Calculated properties

francium gold chloride Fr$_{2}$AuCl$_{5}$ (P4/mmm), on the lattice of Fr2CuCl5
functional: HSE
calculated band gap: 0.0 eV

SiO2 (P1)
functional: GGA-PBEsol
calculated band gap: 5.7 eV
observed: SiO2 (amorphous, fused silica): band gap 9.0 eV (298 K)

rutile SnO$_{2}$
functional: r2SCANh
calculated band gap: 2.6 eV
observed: band gap 3.6 eV (n-type)

platinum telluride PtTe$_{2}$ (Fd-3m)
functional: HSE
calculated band gap: 0.3 eV
observed: PtTe2 (1T monolayer, P-3m1): band gap 0.51 eV (monolayer, film, scanning tunneling spectroscopy)

orthorhombic CdP$_{2}$
functional: DSH
calculated band gap: 2.1 eV
observed: CdP2 (P43212): band gap 2.06 eV (single crystal, 300 K)

sodium hafnium nitride NaHf$_{2}$N$_{3}$ (P-3m1)
functional: r2SCAN+D3(BJ)-ATM
calculated band gap: 2.3 eV

Be$_{2}$Ta intermetallic (P6/mmm), on the lattice of Be2Zr
functional: HSE
calculated band gap: 0.0 eV

Nb$_{2}$PdNiZn$_{2}$In$_{2}$ (P-4m2)
functional: BEEF-vdW
calculated band gap: 0.0 eV

FeAlGe (P4/nmm), +4.5% shear strain between [110] and [001]
functional: LDA
calculated band gap: 0.0 eV

LaYPd$_{2}$ intermetallic (Fm-3m), on the lattice of LaYAg2
functional: HSE
calculated band gap: 0.0 eV

Cd$_{5}$ZnSeS$_{3}$Te$_{2}$ (Cm), -3% biaxial strain in the (010) plane
functional: mTASK
calculated band gap: 2.3 eV

famatinite-type Cu$_{3}$AsSe$_{4}$, +3% shear strain between [110] and [001]
functional: HSE
remark: doubtful
calculated band gap: 0.4 eV
observed: unstrained Cu3AsSe4 (I-42m): band gap 0.88 eV (298 K)

Mg2Zn4S3Te3 (P3m1)
functional: PBEsol0
calculated band gap: 1.9 eV

1T-SnSe$_{2}$, -1.5% biaxial strain in the (0001) plane
functional: r2SCAN+rVV10
calculated band gap: 0.8 eV
observed: unstrained SnSe2 (P-3m1): band gap 1.31 eV (indirect absorption edge at 5-300 K)

Mo4Ag (P-1)
functional: HISS
calculated band gap: 0.0 eV

2H-PbI$_{2}$
functional: HSEsol
calculated band gap: 2.8 eV
observed: band gap 2.3 eV (hexagonal, 300 K, direct)